Calculated properties

At the PET-OMat-S (machine-learned potential) level, TiNbFe (Imma) shows an atomic volume of 15.6 Å³/atom.
According to PET-MAD-S 1.6 (machine-learned potential), BaSrSn2N4 (I-4) has an atomic volume of 17.7 Å³/atom.
According to PBEsol, TiCuAl2 (P4/mmm) has an atomic volume of 14.3 Å³/atom.
According to PBEsol, ordered Sr0.5Ca0.5F2 (I41/amd) has an atomic volume of 14.6 Å³/atom.
At the PET-OMat-S (machine-learned potential) level, Pt4Ag (C2/m) shows an atomic volume of 15.9 Å³/atom.
At the r2SCAN+D3(BJ) level, NbWSSe3 (P3m1) (-1.6% biaxial strain in the (0001) plane) shows an atomic volume of 20.1 Å³/atom.
At the r²SCAN level, Cd3Zn2STe4 (Cm) (-1.2% biaxial strain in the (010) plane) shows an atomic volume of 29.9 Å³/atom.
According to GFN1-xTB (tight binding), InGaAl2P3Sb (Cm) has an atomic volume of 23.4 Å³/atom.
According to r2SCAN+D3(BJ), MgZn3S2Se2 (R3m) (+1% uniaxial strain along [0001]) has an atomic volume of 21.7 Å³/atom.
At the PET-OMAD-S (machine-learned potential) level, Ti3V3C4Si2 (P3m1) shows an atomic volume of 11.0 Å³/atom.
At the PBEsol level, Mo6SiAs (Pm-3) shows an atomic volume of 14.6 Å³/atom.
In experiments on unstrained As2Te3 (C2/m), the volume is 28.35 Å³/atom (300 K, diffraction). At the rVV10 level, alpha-diarsenic tritelluride (C2/m) (-2% biaxial strain in the (001) plane) shows an atomic volume of 29.7 Å³/atom.
According to HSE06, In3Al2P4Sb (Imm2) has an atomic volume of 25.1 Å³/atom.
At the r2SCANh level, Cu2ZnTiS2Se2 (Fmm2) shows an atomic volume of 20.3 Å³/atom.
In experiments on YCuP2 (Cmme), the volume is 17.13 Å³/atom (diffraction). At the LDA level, YCuP2 (I-4m2) shows an atomic volume of 16.7 Å³/atom.
As measured, unstrained BaSi2 (P-3m1) has a volume of 25.20 Å³/atom (diffraction). At the r2SCAN+D3(BJ) level, trigonal barium silicide (-0.75% biaxial strain in the (0001) plane) shows an atomic volume of 25.0 Å³/atom.